{"formula": "Si2TeS", "sg": "Pm", "xc": "r2SCAN+rVV10", "mean absorption of a small sphere in water from 400 to 700 nm [μm² per μm³]": 12.1}
{"formula": "KGaPH", "sg": "P3m1", "xc": "r2SCAN+rVV10", "formation energy [eV per atom]": -0.50}
{"formula": "Fe3GaC", "sg": "Pm-3m", "case": "(11-20) surface", "xc": "DFT (r2SCAN)", "surface energy [J/m²]": 2.06}
{"formula": "AgCuZnSiTe4", "sg": "I-4", "xc": "hybrid DFT (HSE06)", "calculated band gap [eV]": 0.99}
{"formula": "antifluorite sodium oxide", "xc": "DFT (r2SCAN)", "formation energy [eV per atom]": -1.36, "observed": "formation enthalpy -415.9 kJ/mol (298 K)"}
{"formula": "KPt2Se3", "sg": "R-3m", "xc": "strained cells' levels (r2SCAN, without spin-orbit coupling)", "electrons' deformation potential [eV]": 1.1}
{"formula": "rock-salt scandium bismuthide", "xc": "r2SCAN+rVV10, at 300 K with vibrations", "volume at 300 K with vibrations by r2SCAN [Å³ per atom]": 27.08}
{"formula": "Ba3Fe2O6", "sg": "I4/mmm", "xc": "r2SCAN+U", "bulk modulus [GPa]": 105}
{"formula": "CdCN2", "sg": "R-3m", "xc": "HSEsol", "volume [Å³ per atom]": 12.9, "observed": "volume 13.10 Å³/atom (diffraction)"}
{"formula": "Sc3SeS2", "sg": "P-3m1", "xc": "r2SCAN, quasi-harmonic to first order", "mean linear thermal expansion at 300 K by r2SCAN [10⁻⁶/K]": 13.3, "mean linear thermal expansion from 300 to 1000 K by r2SCAN [10⁻⁶/K]": 14.4, "mean Grüneisen parameter at 300 K by r2SCAN": 1.86, "thermal pressure coefficient at 300 K by r2SCAN [MPa/K]": 3.85}
{"formula": "PdSeS", "sg": "P212121", "xc": "r2SCAN+rVV10", "density [g/cm³]": 5.85, "energy above competing phases [meV/atom]": 14, "cohesive energy [eV/atom]": 3.71}
{"formula": "K2AgIrCl6", "sg": "P-3m1", "xc": "r2SCAN+rVV10", "magnetic moment [μB per atom]": 0.00}
{"formula": "Ba(N3)2", "sg": "P21/m", "xc": "HSE06 with spin-orbit coupling", "excess of the least direct gap over the band gap by HSE06 with spin-orbit coupling [eV]": 0.00, "narrowing of HSE06's band gap by spin-orbit coupling [eV]": 0.00}
{"formula": "LaGaOSe2", "sg": "Pca21", "case": "temperature: 300, grain: 1", "xc": "DFT (r2SCAN)", "lattice thermal conductivity along c at 300 K by the Boltzmann equation in r2SCAN [W/(m K)]": 5.25}
{"formula": "WMo3", "sg": "Pm-3n", "xc": "r2SCAN, quasi-harmonic to first order", "mean linear thermal expansion at 300 K by r2SCAN [10⁻⁶/K]": 4.8, "mean linear thermal expansion from 300 to 1000 K by r2SCAN [10⁻⁶/K]": 5.0, "mean Grüneisen parameter at 300 K by r2SCAN": 1.62, "thermal pressure coefficient at 300 K by r2SCAN [MPa/K]": 3.99}
{"formula": "Ni7Cu2", "sg": "P-31m", "xc": "DFT (r2SCAN)", "bulk modulus [GPa]": 205}
{"formula": "monocalcium aluminate", "sg": "Cmcm", "xc": "DFT (r2SCAN)", "volume [Å³ per atom]": 9.5, "observed": "CaAl2O4 (P21/c): volume 12.73 Å³/atom (diffraction)"}
{"formula": "ZrNi4Pt", "sg": "F-43m", "case": "(3 1 1) face", "xc": "DFT (r2SCAN)", "surface energy [J/m²]": 2.37}
{"formula": "Bi2NiMnO6", "sg": "P21/c", "xc": "DFT (r2SCAN)", "shear modulus [GPa]": 67, "Young's modulus [GPa]": 176}
{"formula": "YCu3O4", "sg": "Pm-3n", "xc": "DFT (r2SCAN)", "formation energy [eV per atom]": -1.62}
{"formula": "Zr6MnZn5", "sg": "P4/mmm", "case": "(1 0 1) face", "xc": "DFT (r2SCAN)", "surface energy [J/m²]": 1.91}
{"formula": "manganese tantalate", "sg": "P4_2/mnm", "xc": "r2SCAN+U", "formation energy [eV per atom]": -2.99}
{"formula": "Nb2Te4O13", "sg": "Pc", "xc": "DFT (r2SCAN)", "formation energy [eV per atom]": -1.73}
{"formula": "calcium magnesium metasilicate", "sg": "C2/c", "case": "temperature: 300", "xc": "Boltzmann equation in PET-OMat, on a structure that the potential relaxed and DFT didn't", "mean lattice thermal conductivity at 300 K by the Boltzmann equation in a learned potential [W/(m K)]": 6.02, "lattice thermal conductivity in its best direction at 300 K by the Boltzmann equation in a learned potential [W/(m K)]": 8.78, "lattice thermal conductivity in its worst direction at 300 K by the Boltzmann equation in a learned potential [W/(m K)]": 4.56, "ratio of the best direction's lattice thermal conductivity to the worst's at 300 K by the Boltzmann equation in a learned potential": 1.93, "mean lattice thermal conductivity with one isotope of each element at 300 K by the Boltzmann equation in a learned potential [W/(m K)]": 6.07, "mean width of the phonons, as a share of their frequency, at 300 K by the Boltzmann equation in a learned potential [%]": 1.61, "observed": "thermal conductivity 4.27 W/(m K) (diopside, 293 K)"}